Calculated properties

## Rh3Zn2Sb [P-3m1]
r2SCAN+SOC results
volume per atom: 14.5 Å3/atom

## Sn5Ge2Si3 [R3m, No. 160]
DFT-LDA results
volume per atom: 27.3 Å3/atom

## C5N4 [R3c, No. 161]
r2SCAN+D4 results
volume per atom: 14.2 Å3/atom

## La2Al3Si [Pmm2]
DFT (PBEsol) results
ρ(300 K): 44.1 uOhm cm

## hafnium tantalum nitride HfTa2N [P4/nmm, No. 129]
DFT (r2SCAN) results
a-axis lattice constant: 3.290 Å
c-axis length: 11.16 Å
mass per unit volume: 15.24 g cm⁻³
nearest-neighbor distance averaged over all atoms: 2.311 Å

## cadmium mercury telluride CdHgTe2 [P-4m2, No. 115], external pressure of 8 GPa
AM05 results
volume per atom: 30.6 Å3/atom

## In3Al4P4As3 [R3m, No. 160], keeping the In3Ga4P4As3 lattice
hybrid DFT (HSE06) results
calculated electronic band gap: 1.54 eV

## tin rhenium molybdenum sulfide Sn2ReMoS8 [P3m1, No. 156]
hybrid DFT (HSE06) results
calculated electronic band gap: 0.00 eV

## CaAgZnSi2 [I-4m2], -1.5% biaxial strain in the (001) plane
DFT (PBEsol) results
volume per atom: 17.6 Å3/atom

## KBC [P-6m2, No. 187]
DFT (r2SCAN) results
C33: 266.7 GPa
C44: 50.55 GPa
Poisson's ratio (Voigt–Reuss–Hill average): 0.182
polycrystalline longitudinal sound velocity: 9.423 km/s
S-wave velocity of the polycrystalline material: 5.872 km/s
θ_D^el: 854.2 K

## A15 Mo3Sn
N12 results
calculated electronic band gap: 0.00 eV

## lithium calcium nitride LiCaN [P4_2/mmc, No. 131]
evGW0@r2SCAN results
calculated electronic band gap: 2.19 eV

## CdAl2O4 [P-42m], on the lattice of CdGa2O4
DFT (r2SCAN) results
nearest-neighbor distance averaged over all atoms: 1.864 Å
average of the 4 shortest interatomic distances from the Al site: 1.800 Å

## beta-Si3N4 [P63/m], +2% uniaxial strain along [0001]
DFT (r2SCAN) results
remark: without LO-TO splitting
top zone-centre optical mode: 1051 cm^-1
measured: unstrained Si3N4 (beta, P63/m): highest zone-centre phonon = 1045 cm⁻¹ (ceramic, 300 K, micro-Raman)

## La2CaNi2 intermetallic [Cmmm, No. 65]
DFT (r2SCAN) results
heat of formation: -0.21 eV per atom

## NbAuAl intermetallic [I4mm, No. 107]
DFT (PBEsol) results
bulk modulus B: 170 GPa